vdW-DF-cx gives Hg4MgZnSe4Te2 in C222 a V/N of 28.9 A^3/atom. WC gives A-type Y2O3 in P-3m1, No. 164 a theoretical energy band gap of 4.10 eV. Experimentally, Y2O3 (Ia-3) has a band gap of 5.5 eV. DFT (r2SCAN) predicts that orthorhombic ZrNbWPd in Immm, No. 71 (-2% uniaxial strain parallel to [010]) (remark: without LO-TO splitting) has a highest-frequency Γ mode without LO–TO splitting of 251 cm^-1. hybrid DFT (HSE06) gives orthorhombic CsKAuAs in Ama2, No. 40 an enthalpy of formation of -0.53 eV atom⁻¹. SevenNet-l3i5 (machine-learned potential) predicts that orthorhombic Ta6Cr2FeCo3 in Immm, No. 71 has a G_H of 29.06 GPa, a Young's modulus E in the Hill approximation of 83.37 GPa, a Poisson's ratio ν_H in the Hill approximation of 0.434, a speed of sound (longitudinal, polycrystalline) of 4.298 km/s, a transverse sound velocity v_t of the polycrystalline aggregate of 1.464 km/s and a θ_D^el of 203.2 K. DFT (r2SCAN) gives Zr2FeIn in P4/mmm (remark: doubtful: it relaxed to a cell whose proportions differ from the given one's by over 8%) a net magnetization of 0.23 μB/atom. PBE0-1/3 predicts that rhombohedral ordered CoAsSe0.25S0.75 in R3, No. 146 has a theoretical energy band gap of 2.93 eV. DFT (PBEsol) gives tetragonal LiBaSeH in P4/nmm, No. 129 (remark: without LO-TO splitting) a highest-frequency Γ mode without LO–TO splitting of 644 cm^-1. PET-OMAD-S (machine-learned potential) predicts that tetragonal YScIn2N4 in P4/mmm, No. 123 (+1.2% biaxial strain parallel to (001)) (remark: without LO-TO splitting) has a highest-frequency Γ mode without LO–TO splitting of 506 cm^-1. PET-OMat-S+D3(BJ) (machine-learned potential) gives ZB GaAs (+1.2% uniaxial strain parallel to [111]) a minimum optical phonon frequency ω_min at the Γ point (imaginary modes negative) of 258.9 cm^-1. DFT (r2SCAN) predicts that FeSi-type PtAl (+3.6% uniaxial strain parallel to [111]) (remark: without LO-TO splitting) has a highest-frequency Γ mode without LO–TO splitting of 338 cm^-1. DFT (PBEsol) predicts that orthorhombic ordered GdMnSi2.5Ge0.5 in Amm2, No. 38 has a net magnetization of 1.40 μB/atom. MACE-MPA-0 (machine-learned potential) gives β-MoB in Cmcm (-1.6% biaxial strain in the (001) plane) (remark: without LO-TO splitting) a highest-frequency Γ mode without LO–TO splitting of 660 cm^-1. DFT (r2SCAN) gives TiN in F-43m (remark: without LO-TO splitting) a highest-frequency Γ mode without LO–TO splitting of 562 cm^-1. PET-OMat-S (machine-learned potential) gives Ga2GeTe in I-42d (+1% biaxial strain in the (001) plane) a strain energy of 1.184 meV atom⁻¹ and an average in-plane stress (tensile positive) of 0.673 GPa. DFT (LDA) predicts that IrPtGe in F-43m has an enthalpy of formation of -0.11 eV atom⁻¹. DFT (PBEsol) predicts that orthorhombic ordered Mg0.75Cd0.25As2 in C222, No. 21 (remark: doubtful) has a direction-averaged optical dielectric constant of 12.51 and a zero-frequency electronic refractive index (directional average) of 3.537. r2SCAN+D3(BJ) gives cubic ordered Hf0.25Ti0.75N in Pm-3m, No. 221 an enthalpy of formation of -1.98 eV atom⁻¹. r2SCAN+SOC predicts that tetragonal CaMgIn in P4/nmm, No. 129 (at 2 GPa) has a DOS within ~0.2 eV of E_F of 0.382 states/eV per atom. PET-OMAD-S (machine-learned potential) predicts that orthorhombic CuZn2Ga in Pmm2, No. 25 has a G_H of 16.69 GPa, a Young's modulus E in the Hill approximation of 47.28 GPa, a Poisson's ratio ν_H in the Hill approximation of 0.416, a speed of sound (longitudinal, polycrystalline) of 3.807 km/s, a transverse sound velocity v_t of the polycrystalline aggregate of 1.440 km/s and a θ_D^el of 203.7 K. DFT (PBEsol) gives tetragonal Cu3AsTe4 in I-42m, No. 121 (-1% uniaxial strain parallel to [100]) a DOS within ~0.2 eV of E_F of 0.384 states/eV per atom, a strain energy of 0.325 meV atom⁻¹ and a σ (uniaxial, tension positive) of -0.395 GPa. DFT (LDA) predicts that monoclinic K2CdPbO4 in P2/m, No. 10 (remark: without LO-TO splitting) has a highest-frequency Γ mode without LO–TO splitting of 469 cm^-1. hybrid DFT (HSE06) predicts that monoclinic ordered Rb0.5Na0.5NbO3 in Pm, No. 6 (remark: doubtful: the cell's symmetry or starting geometry may have kept it from a lower structure) has a theoretical energy band gap of 2.99 eV. N12 gives monoclinic Ba3Pd3Zn3GaSi2 in Cm, No. 8 a V/N of 23.1 A^3/atom. r2SCAN+D3(BJ)-ATM gives hexagonal KInO2 in P6_3/mmc, No. 194 a V/N of 14.3 A^3/atom. optB86b-vdW predicts that orthorhombic SnS in Pnma, No. 62 (+1.2% uniaxial strain parallel to [001]) has a strain energy of 0.238 meV atom⁻¹ and a σ (uniaxial, tension positive) of 0.279 GPa. PET-MAD-S 1.6 (machine-learned potential) predicts that monoclinic Ge6S2Te3Se in Cm, No. 8 has a G_H of 19.70 GPa, a Young's modulus E in the Hill approximation of 48.06 GPa, a Poisson's ratio ν_H in the Hill approximation of 0.220, a speed of sound (longitudinal, polycrystalline) of 3.229 km/s, a transverse sound velocity v_t of the polycrystalline aggregate of 1.935 km/s and a θ_D^el of 217.1 K. TASK predicts that tetragonal In2SSe2 in I4_1md, No. 109 has a theoretical lowest direct bandgap of 2.728 eV. DFT (PBEsol) predicts that tetragonal Rb2LiIrCl6 in I4/m, No. 87 has a static ε_r of 12.4. hybrid DFT (HSE06) gives Sn5SiN8 in Pm a theoretical energy band gap of 1.79 eV. DFT (r2SCAN) gives tetragonal TaNi2Ga in P4/mmm, No. 123 a V/N of 12.9 A^3/atom. Experiment gives TaNi2Ga (Fm-3m) a volume of 13.05 Å³/atom (diffraction). hybrid DFT (HSE06) predicts that tetragonal TaRu5Si4 in P4/mmm, No. 123 (+0.75% biaxial strain parallel to (110)) has a theoretical energy band gap of 0.00 eV.